Calculated properties

r²SCAN+DMFT at 600 K with a fixed double counting, paramagnetic run on Fe6Rh2Pt in P-3m1, No. 164, double counting: fixed, bands: r2scan, kelvin: 600 finished: charge gap of the paramagnetic DMFT solution = 0.0 eV, largest long-lived local moment of the paramagnet along a single axis from dynamical mean-field theory = 2.60 μB, largest DMFT instantaneous on-site magnetic moment (z component) = 2.82 μB
r2SCAN meta-GGA run on Ca3Hf2Ge in P21/m, No. 11 finished: average volume per atom = 30.2 Å^3/atom
r²SCAN+rVV10 run on Ga2TaSe5 in P1, No. 1 finished: maximum on-site magnetic moment = 0.39 μB, volume magnetization μ_0M = 0.00 T, lowest energy among non-FM spin configurations, referenced to FM = -40 meV per magnetic atom
r2SCAN meta-GGA run on Cr3Co7Ga6 in P-4m2, No. 115 finished: average volume per atom = 11.8 Å^3/atom
r²SCAN+rVV10 run on Ge2S3 in Cmcm, No. 63 finished: E_f = -0.35 eV per atom
r²SCAN+rVV10 run on Zn2S3 in P-6m2, No. 187 finished: average volume per atom = 17.6 Å^3/atom
PBEsol+DMFT at 600 K with a fixed double counting, paramagnetic run on Co2VO6 in P-31m, double counting: fixed, bands: pbesol, kelvin: 600 finished: charge gap of the paramagnetic DMFT solution = 0.0 eV, mass enhancement m*/m from DFT+DMFT = 1.47, DMFT Sommerfeld coefficient C_el/T per formula unit = 41.8 mJ/(mol K²), largest long-lived local moment of the paramagnet along a single axis from dynamical mean-field theory = 0.36 μB, largest DMFT instantaneous on-site magnetic moment (z component) = 1.52 μB
r2SCAN meta-GGA run on NiPd4Au6 in C2/m, No. 12 finished: average volume per atom = 16.0 Å^3/atom
r2SCAN meta-GGA run on ordered Sc0.4Ga0.6N in Pmn21, No. 31 finished: average volume per atom = 11.4 Å^3/atom
r²SCAN+rVV10 run on Hg2OS in P1, No. 1 finished: calculated VBM–CBM gap = 0.00 eV
r2SCAN meta-GGA run on TiNb4Te8 in P63/mmc (remark: the magnetic order is undecided) finished: net magnetic moment μ = 0.00 μB/atom
r2SCAN meta-GGA run on TiMnCo4Ge2 in Amm2, No. 38, spin polarisation off finished: calculated VBM–CBM gap = 0.00 eV
r2SCAN meta-GGA run on Ge3WN6 in P1, No. 1 finished: density = 5.47 g/cc, E_hull (compound itself excluded from the hull) = 227 meV atom⁻¹, atomization energy per atom = 4.86 eV per atom
r²SCAN+U run on Rb2NaCrF6 in Fm-3m, No. 225 finished: average volume per atom = 14.8 Å^3/atom; vs measured: volume 14.91 Å³/atom (diffraction)
r2SCAN meta-GGA run on NaCaNdF6 (2-1-11) surface in P3, No. 143 finished: specific surface energy = 0.82 J m-2
HSE06 hybrid DFT run on Sr2Fe3O6Se in I-42m, No. 121 finished: maximum on-site magnetic moment = 3.72 μB, volume magnetization μ_0M = 0.00 T, lowest energy among non-FM spin configurations, referenced to FM = -313 meV per magnetic atom
r²SCAN+U run on SrNi2O4 in P21/m, No. 11 finished: E_f = -1.61 eV per atom
r²SCAN+rVV10 run on Y3Zr2N4 in P-3m1, (0001) surface finished: specific surface energy = 1.32 J m-2
r2SCAN meta-GGA run on Nb5Si3H in I4/mcm, No. 140 finished: calculated VBM–CBM gap = 0.00 eV
r2SCAN meta-GGA run on Mg3MoN4 (10-1) surface in P2/c, No. 13 finished: VBM depth below vacuum = 4.53 eV
r2SCAN meta-GGA run on BaTi5GaN2 in Cmcm, No. 63 (remark: the magnetic order is undecided) finished: net magnetic moment μ = 0.01 μB/atom
r2SCAN meta-GGA run on TaCo in Pm-3m, No. 221 finished: net magnetic moment μ = 0.93 μB/atom
r²SCAN, Reuss's bound at 300 K run on Co2MnO5(OH) in Pmn21 finished: r2SCAN Reuss-averaged bulk modulus at 300 K = 211.6 GPa
r2SCAN meta-GGA run on MgSiN2 in R-3m, No. 166 finished: bulk modulus B_0 = 245 GPa; vs measured: MgSiN2 (Pna21): bulk modulus 184 GPa (powder)